Simulation summary

compound; symmetry; system; theory; remark; mean atomic volume [Å³/atom]; measured
orthorhombic Sc₂TaNbO₈; #47; 1:1 superlattice; PBE; -; 12.2; -
NaMgAs; P4/nmm; -; PET-MAD-S 1.6 (machine-learned potential); -; 22.7; volume = 23.18 Å³/atom (diffraction)
tetragonal ordered GaAs₀.₅P₀.₅; #115; 2:2 superlattice; PET-OMAD-S (machine-learned potential); -; 21.4; -
monoclinic Ba₂F₂BrCl; #11; 2:2 superlattice; PET-MAD-S 1.6 (machine-learned potential); -; 24.5; -
rhombohedral Fe₂Co₂PdPtNi₂; #160; 1:1 superlattice; PET-OMat-S (machine-learned potential); -; 12.5; -
hexagonal WSiC₂; #186; -; PET-MAD-S 1.6 (machine-learned potential); -; 11.4; -
cubic MgInNb₆; #200; 1:1 superlattice; PET-MAD-S 1.6 (machine-learned potential); -; 18.8; -
monoclinic K₄Cl₂IBr; #10; 3:3 superlattice; PBE; -; 37.0; -
chalcopyrite AgAlSe₂; #122; -; PET-OMAD-S (machine-learned potential); -; 24.1; volume = 23.83 Å³/atom (diffraction)
Co2Pd2BiSbAs2; Pmm2; 2 + 2 superlattice; PBEsol; -; 17.2; -
orthorhombic SnSi₂; #74; -; GFN1-xTB (tight binding); -; 24.7; -
tetragonal MgSc₂O₄; #139; -; PBEsol; -; 10.7; -
orthorhombic Ti₂MoWCN; #44; 1:1 superlattice; r2SCAN; -; 12.6; -
InGaAl2N4; Pm; 2 + 2 superlattice; PBEsol; -; 11.8; -
orthorhombic CsRbCa₂Y₂Te₆; #38; 1:1 superlattice; MACE-MPA-0 (machine-learned potential); -; 40.7; -
orthorhombic Cd₂ZnSeSTe; #31; 2:2 superlattice; Stillinger-Weber (force field); -; 26.9; -
In3PAs2; Imm2; -; PBE+D3; -; 28.2; -
trigonal SnSTe; #156; -; PBE+D3(BJ); -; 26.5; -
cubic perovskite SrZrO₃; -; -; r2SCAN; -; 14.3; SrZrO3 (Pnma): volume = 13.79 Å³/atom (diffraction)
cubic AlSbO₃; #221; -; r2SCAN; -; 10.3; -
GaP; R-3m; -; PET-OMAD-S (machine-learned potential); -; 20.1; GaP (F-43m): volume = 20.24 Å³/atom (diffraction)
Nb2MoWS2Se6; Pmm2; 1 + 1 superlattice; r2SCAN+rVV10; -; 20.8; -
rhombohedral SbAsFeGaO₆; #146; 1:1 superlattice; MACE-MPA-0 (machine-learned potential); not the ground state; 13.7; -
SnSi; R-3m; -; PBE; -; 27.8; -
Ti2CuRuNi2Al2; P4mm; 1 + 1 superlattice; PBE; -; 13.6; -
tetragonal TiTaRu₂; #123; -; PBEsol; -; 14.8; -
orthorhombic ThAu; #63; -; PBEsol; -; 25.1; -
monoclinic Ga₂AlInO₆; #8; 1:1 superlattice; PBEsol; -; 11.2; -
monoclinic AlIn₂GaN₄; #8; 1:1 superlattice; PET-OMat-S (machine-learned potential); -; 13.5; -
Ge2SSe; Cm; -; PBEsol; -; 20.5; -
trigonal CdHg₂STe₂; #156; -; Stillinger-Weber (force field); -; 30.6; -
MoGeSi; I4mm; -; MACE-MPA-0 (machine-learned potential); -; 14.5; -